DFT results

crystal	space group	observed	method	remark	result
cubic Al₄Sb₃As	P-43m	-	G0W0 with the Wannier-Mott model (from r2SCAN)	estimated for the indirect exciton, with the direct one at 1.82 eV, and with the binding by the Wannier-Mott model	computed G0W0+BSE optical gap 1.69 eV
monoclinic GaP₆N₁₁	Cm	-	G0W0 with the Wannier-Mott model (from r2SCAN)	with the binding by the Wannier-Mott model	computed G0W0+BSE optical gap 3.48 eV; G0W0-BSE energy of the first direct exciton 3.50 eV
K2SnCl4	Cc	-	G0W0 with the Bethe-Salpeter equation (from r2SCAN)	-	computed G0W0+BSE optical gap 5.10 eV; G0W0-BSE energy of the first direct exciton 5.15 eV; computed Eb of the optical-gap exciton 1.15 eV
CsRbC2O4	Pnma	-	G0W0 with the Bethe-Salpeter equation (from r2SCAN)	-	computed G0W0+BSE optical gap 4.04 eV; G0W0-BSE energy of the first direct exciton 4.07 eV; computed Eb of the optical-gap exciton 2.79 eV
trigonal Ga₁₁Al₁₂Ge₂As₂₃	P3m1	-	G0W0 with the Wannier-Mott model (from r2SCAN)	with the binding by the Wannier-Mott model	computed G0W0+BSE optical gap 0.84 eV
monoclinic KW₂O₄F₅	P2/c	-	G0W0 with the Bethe-Salpeter equation (from r2SCAN)	estimated for the indirect exciton, with the direct one at 4.20 eV	computed G0W0+BSE optical gap 3.17 eV
AlSi2S	P-3m1	-	G0W0 with the Wannier-Mott model (from r2SCAN)	estimated for the indirect exciton, with the direct one at 2.30 eV, and with the binding by the Wannier-Mott model	computed G0W0+BSE optical gap 1.57 eV
Sr5O4Te	Cmcm	-	G0W0 with the Bethe-Salpeter equation (from r2SCAN)	-	computed G0W0+BSE optical gap 3.22 eV; G0W0-BSE energy of the first direct exciton 3.26 eV; computed Eb of the optical-gap exciton 0.35 eV
triclinic Li₁₂Mo₆O₂₃Se	P1	-	G0W0 with the Bethe-Salpeter equation (from r2SCAN)	-	computed G0W0+BSE optical gap 2.96 eV; G0W0-BSE energy of the first direct exciton 3.00 eV; computed Eb of the optical-gap exciton 2.66 eV
orthorhombic MgZn₄S₅	Pmn2₁	-	G0W0 with the Wannier-Mott model (from r2SCAN)	with the binding by the Wannier-Mott model	computed G0W0+BSE optical gap 3.72 eV; G0W0-BSE energy of the first direct exciton 3.73 eV
orthorhombic calcium hafnate	Pnma	-	G0W0 with the Bethe-Salpeter equation (from r2SCAN)	-	computed G0W0+BSE optical gap 6.37 eV; G0W0-BSE energy of the first direct exciton 6.37 eV; computed Eb of the optical-gap exciton 0.53 eV
trigonal Er₂O₂(CN₂)	P-3m1	-	G0W0 with the Bethe-Salpeter equation (from r2SCAN)	4f levels left out	computed G0W0+BSE optical gap 5.26 eV; G0W0-BSE energy of the first direct exciton 5.27 eV; computed Eb of the optical-gap exciton 0.75 eV
hexagonal Zn₂Mo₃O₈	P6₃mc	band gap 1.55 eV (single crystal, photoelectrochemical photocurrent spectrum)	G0W0 with the Bethe-Salpeter equation (from r2SCAN)	-	computed G0W0+BSE optical gap 2.04 eV; G0W0-BSE energy of the first direct exciton 2.05 eV; computed Eb of the optical-gap exciton 0.89 eV
monoclinic Sr₂Si₃O₈	P2₁	-	G0W0 with the Bethe-Salpeter equation (from r2SCAN)	estimated for the indirect exciton, with the direct one at 7.01 eV	computed G0W0+BSE optical gap 6.85 eV
tetragonal Mg₃WN₄	I-42m	-	G0W0 with the Bethe-Salpeter equation (from r2SCAN)	estimated for the indirect exciton, with the direct one at 4.42 eV	computed G0W0+BSE optical gap 4.18 eV
triclinic Ga₂Al₂Ge₉SiO₂₆	P-1	-	G0W0 with the Bethe-Salpeter equation (from r2SCAN)	-	computed G0W0+BSE optical gap 4.99 eV; G0W0-BSE energy of the first direct exciton 5.01 eV; computed Eb of the optical-gap exciton 0.29 eV
monoclinic Hf₂SnO₅	C2/c	-	G0W0 with the Bethe-Salpeter equation (from r2SCAN)	estimated for the indirect exciton, with the direct one at 3.66 eV	computed G0W0+BSE optical gap 3.47 eV
tetragonal MgHgTe₂	P-4m2	-	G0W0 with the Wannier-Mott model (from r2SCAN)	with the binding by the Wannier-Mott model	computed G0W0+BSE optical gap 1.68 eV; G0W0-BSE energy of the first direct exciton 1.68 eV
hexagonal Rb₂Si₄O₉	P6₃/m	-	G0W0 with the Bethe-Salpeter equation (from r2SCAN)	estimated for the indirect exciton, with the direct one at 7.85 eV	computed G0W0+BSE optical gap 7.46 eV
shcherbinaite (vanadia)	-	band gap 2.23 eV	G0W0 with the Bethe-Salpeter equation (from r2SCAN)	estimated for the indirect exciton, with the direct one at 2.57 eV	computed G0W0+BSE optical gap 2.25 eV
tetragonal Na₂Li₈O₅	I4/mmm	-	G0W0 with the Bethe-Salpeter equation (from r2SCAN)	-	computed G0W0+BSE optical gap 6.34 eV; G0W0-BSE energy of the first direct exciton 6.34 eV; computed Eb of the optical-gap exciton 1.18 eV
orthorhombic Pb₂HfO₆	Pbcn	-	G0W0 with the Wannier-Mott model (from r2SCAN)	with the binding by the Wannier-Mott model	computed G0W0+BSE optical gap 1.99 eV; G0W0-BSE energy of the first direct exciton 1.99 eV
orthorhombic PbSn₃O₈	Cmmm	-	G0W0 with the Wannier-Mott model (from r2SCAN)	with the binding by the Wannier-Mott model	computed G0W0+BSE optical gap 2.03 eV; G0W0-BSE energy of the first direct exciton 2.03 eV
monoclinic Ga₂Al₄O₉	C2/m	-	G0W0 with the Bethe-Salpeter equation (from r2SCAN)	-	computed G0W0+BSE optical gap 6.29 eV; G0W0-BSE energy of the first direct exciton 6.35 eV; computed Eb of the optical-gap exciton 0.52 eV